Computed values

| Compound | Space group | Case | Functional | Remark | Result | lab value |
|---|---|---|---|---|---|---|
| tetragonal SnZnCs2Te4 | I-42m, #121 | - | DD-r²SCANH | - | calculated direct band gap 2.591 eV | - |
| AgCuCdSnSeS3 | P1 | -3% biaxial strain in the (010) plane | HISS | - | calculated direct band gap 1.697 eV; strain energy 10.65 meV per atom; mean in-plane stress (negative in compression) -2.389 GPa | - |
| orthorhombic Ta2O5 | Pmmn, #59 | - | HSE03 | - | calculated direct band gap 4.284 eV | Ta2O5 (Amm2): band gap 4.0 eV (powder, diffuse reflectance) |
| trigonal Zn2MgS3 | P3m1, #156 | - | DFT-LDA | - | calculated direct band gap 1.991 eV | - |
| tetragonal B2NAs | P-4m2, #115 | external pressure of 2.5 GPa | ωB97X | - | calculated direct band gap 5.594 eV | - |
| monoclinic ordered CuLuS0.5Te1.5 | C2, #5 | - | r2SCAN meta-GGA | - | calculated direct band gap 0.707 eV | - |
| zinc blende MgSe | - | external pressure of 1.5 GPa | HLE16 | - | calculated direct band gap 4.134 eV | MgSe (zinc blende, F-43m) at ambient pressure: band gap 4.05 eV (300 K) |
| tetragonal BeBa3N2Se | P4/mmm, #123 | - | DFT (PBEsol) | doubtful: the gap is so narrow that the bands may be crossed or inverted | calculated direct band gap 0.133 eV | - |
| C | Fd-3m | - | PBEsol+D3(BJ) | - | calculated direct band gap 5.590 eV | smallest direct gap 7.3 eV (diamond, 298 K) |
| trigonal TiMgTeO6 | P312, #149 | - | DD-r²SCANH | - | calculated direct band gap 5.142 eV | - |
| tetragonal Rb2SeF4Br2 | I4/mmm, #139 | - | DFT-LDA | - | calculated direct band gap 1.901 eV | - |
| orthorhombic CsH2I | Pmmn, #59 | +0.8% biaxial strain parallel to (001) | GW (G0W0 from LDA) | - | calculated direct band gap 6.591 eV | - |
| tetragonal CdAgSbO4 | I-4, #82 | in the AgZnSbO4 lattice | HISS | - | calculated direct band gap 2.817 eV | - |
| Li2O | Pnma | - | HSE06 hybrid DFT | - | calculated direct band gap 7.434 eV | - |
| tetragonal ordered In0.25Al0.75Sb | I-42m, #121 | (100) biaxial strain, ε∥ = +2%, ε⊥ = 0 | GLLB-SC | - | calculated direct band gap 1.476 eV | - |
| LiC2HO2 | P-1 | +3% uniaxial strain along [100] | HSE06 hybrid DFT | doubtful: the step to a band edge, which was taken from another method's bands, may not hold here | calculated direct band gap 4.718 eV | - |
| monoclinic ordered Hf0.5Zr0.5O2 | Pc, #7 | - | optB88-vdW+U | - | calculated direct band gap 3.896 eV | - |
| FeSi-type RuGe | - | +2% strain along [111], no Poisson relaxation | HSE06 hybrid DFT | doubtful | calculated direct band gap 0.648 eV | unstrained RuGe (B20 cubic, P213): band gap 0.15 eV (ceramic, electrical resistivity) |
| Ga2Al2N3P | Cmm2 | +1% biaxial strain in the (001) plane | DFT-LDA | - | calculated direct band gap 0.307 eV | - |
| rhombohedral RhRbTe2 | R-3m, #166 | - | TM | - | calculated direct band gap 0.740 eV | - |
| rhombohedral ordered ZnGa1.5Al0.5O4 | R-3m, #166 | - | PBEsol+D3(BJ) | - | calculated direct band gap 2.957 eV | - |
| monoclinic ZnCu2GeSe3Te | Cm, #8 | - | LAK | - | calculated direct band gap 0.244 eV | - |
| monoclinic Ga2InAs3 | C2/m, #12 | in the InGa2P3 lattice | HSE06 hybrid DFT | - | calculated direct band gap 0.927 eV | - |
| Pb3Sn2SeTe4 | I4mm | -1.2% uniaxial strain along [100] | HSE06 hybrid DFT | - | calculated direct band gap 0.531 eV; strain energy 0.789 meV per atom; uniaxial stress σ (positive in tension) -0.647 GPa | - |
| trigonal Bi2SrO6 | P-31m, #162 | external pressure of 9 GPa | PBE0 | - | calculated direct band gap 3.840 eV | - |
| cubic BeO | F-43m, #216 | - | r²SCAN0 | - | calculated direct band gap 10.81 eV | BeO (P63mc): band gap 10.6 eV |
| monoclinic ordered Cd0.6Zn0.4Se0.8Te0.2 | Cm, #8 | - | GLLB-SC | - | calculated direct band gap 1.268 eV | - |
| tetragonal ordered Mg0.5Cd0.5SnAs2 | I-4, #82 | - | HLE16 | - | calculated direct band gap 0.457 eV | - |
| monoclinic ordered ZnTe0.25S0.75 | Pm, #6 | - | DD-r²SCANH | doubtful: the cells may differ in a second way, such as a distortion that only some of them made, so their differences needn't come from the stated change | calculated direct band gap 2.504 eV | - |
| rhombohedral ordered In0.5Ga0.5S | R3m, #160 | in the InGaSe2 lattice | HSE06+D3(BJ) | - | calculated direct band gap 1.455 eV | - |
| rhombohedral Au3Na2KSbP | R3m, #160 | +0.8% biaxial strain parallel to (0001) | HSE06 hybrid DFT | - | calculated direct band gap 1.065 eV; strain energy 0.461 meV per atom; mean in-plane stress (negative in compression) 0.355 GPa | - |
| orthorhombic WBi2O6 | Aea2, #41 | -2.25% strain along [010], no Poisson relaxation | GW (G0W0 from HSE06) | - | calculated direct band gap 3.646 eV | - |